At the r²SCAN+rVV10 level, BaAl3Si [I4mm] shows a bulk elastic modulus of 60 GPa.
At the isotropic Eliashberg theory in r²SCAN level, the Ba-Pb-Sn compound BaPb6Sn2 [P4/mmm] shows a Tc obtained from the isotropic Eliashberg equations with the r²SCAN functional of 3.0 K.
According to DFT-r2SCAN, the Mo-Ir compound MoIr7 [Fm-3m] has a volume per atom of 14.3 Å^3/atom.
According to r²SCAN+U, the bismuth tungsten oxide Bi17W3O33 [P1] has a formation energy from the elements of -1.53 eV/atom.
According to r²SCANh, Al5As3Se3 [Pmm2] has a magnetization M of 0.00 μB per atom.
At the DFT-HSE06 level, Cu2ZnSiSe4 [Pmn21] shows a calculated direct band gap of 1.73 eV and a calculated band-gap energy (incl. SOC) of 1.69 eV. In the lab, it shows a smallest direct gap of 2.35 eV (wurtz-stannite, 300 K) and a band gap of 2.2 eV (wurtz-stannite, 300 K, indirect).
At the DFT-r2SCAN level, the (10-11) surface plane of ScHfSbO6 [P312] shows a surface formation energy of 1.11 J/m².
At the DFT-r2SCAN level, MnNi4Zn3 [I4/mmm] shows a modulus of rigidity (G) of 49 GPa and an E of 135 GPa.
According to DFT-HSE06, tsumgallite (gallium oxyhydroxide) has a formation energy from the elements of -1.63 eV/atom. In experiments on it, the formation enthalpy is -705.1 kJ/mol, or -1.827 eV/atom (powder, from solubility measurements and heat-capacity entropy).
According to DFT-r2SCAN, Li3Ca2SbO6 [C2/m] has a volume per atom of 11.6 Å^3/atom.
At the DFT-r2SCAN level, Sc3MgIn [Cmcm] (remark: the magnetic order is undecided) shows a site magnetic moment (max.) of 0.39 μ_B, a saturation magnetic polarisation Js of 0.08 T, an absolute spin polarisation at the Fermi level of 2 % and a ferromagnetic stabilization energy relative to the lowest competing magnetic order of -3 meV per magnetic atom.
According to Pollmann-Büttner model on r²SCAN+rVV10, with the ions' screening, ordered ZnTe0.5S0.5 [Cm] has a binding energy of the direct exciton including lattice screening of 0.0172 eV and a phonon-screened direct exciton radius of 41.2 Å.
According to r²SCAN+rVV10, the copper cadmium gallium sulfide CuCdGaS3 [C2221] has a magnetization M of 0.00 μB per atom.
According to DFT-HSE06, Zn2Si3O8 [P4332] has a calculated direct band gap of 6.21 eV.
At the a fit to the RPA's screening (on r²SCAN's bands) level, wurtzite-stannite copper cadmium germanium sulfide shows an inverse screening length μ of 1.28 Å⁻¹.
At the DFT-r2SCAN level, the calcium hafnium oxide Ca6HfO8 [Fm-3m] shows a volume per atom of 14.4 Å^3/atom.
According to r²SCAN+rVV10, without spin-orbit coupling, over all directions, Na3Mg2SbO6 [C2/m] has an effective mass of electrons of 0.42 m_e.
At the DFT-r2SCAN level, the Ti-Rh-In compound Ti3Rh2In3 [P-62m] (spin-orbit: if heavy) shows a r2SCAN resistivity of a square wire of width 8 nm at 300 K, including any spin-orbit correction of 38.9 μΩ cm.
According to DFT-r2SCAN, the zirconium cobalt silicide Zr3CoSi3 [C2/m] has a magnetization M of 0.00 μB per atom.
At the DFT-r2SCAN level, chalcopyrite MgSnAs2 [I-42d] shows a κL along a at 300 K (BTE, r2SCAN) of 13.69 W m-1 K-1, a κph(300 K) parallel to b from the Peierls–Boltzmann equation at the r²SCAN level of 13.69 W m-1 K-1, a κph ∥ c (300 K, BTE, r2SCAN) of 14.39 W m-1 K-1, a phonon mean free path at 50% cumulative lattice thermal conductivity at 300 K (BTE, r2SCAN) of 289.2 nm, a lattice contribution to the thermal conductivity at 300 K (directional average, single isotope per element, r2SCAN + BTE) of 14.21 W m-1 K-1 and a four-phonon scattering rate of heat-carrying phonons normalized to their total rate at 300 K (Boltzmann equation, r2SCAN functional) of 10.2 %.
According to AMSET without the carriers' screening of phonons (r²SCAN's bands fitted to HSE06's, with spin-orbit coupling), AgZnInSe3 [Cm] has a μn at 600 K from AMSET of 239 cm2/V·s, a maximum n-type power factor at 600 K (AMSET) of 5.2 μW/(cm K²), an AMSET-predicted Seebeck coefficient α at 600 K for 10¹⁹ cm⁻³ electron doping of -140 μV K⁻¹, a peak n-type ZT at 600 K with an assumed lattice thermal conductivity of 0.26, an electron mobility μe at 600 K along the second-highest-mobility axis (AMSET) of 236 cm2/V·s and an electron POP scattering rate at 600 K (undoped crystal) of 54.1 per ps.
At the DFT-r2SCAN level, the scandium hafnium nitride Sc3Hf4N8 [C2/m] shows a minimum over directions of the r2SCAN phonon-limited resistivity ρ at 300 K of 21.00 μΩ cm.
According to DFT-r2SCAN, Rb3MnH5 [I4/mcm] has a calculated electronic band gap of 2.82 eV.
At the G₀W₀@r²SCAN level, ZnAl2Se4 [I-4] (gap: G0W0) shows a calculated G0W0 direct quasiparticle gap of 3.98 eV.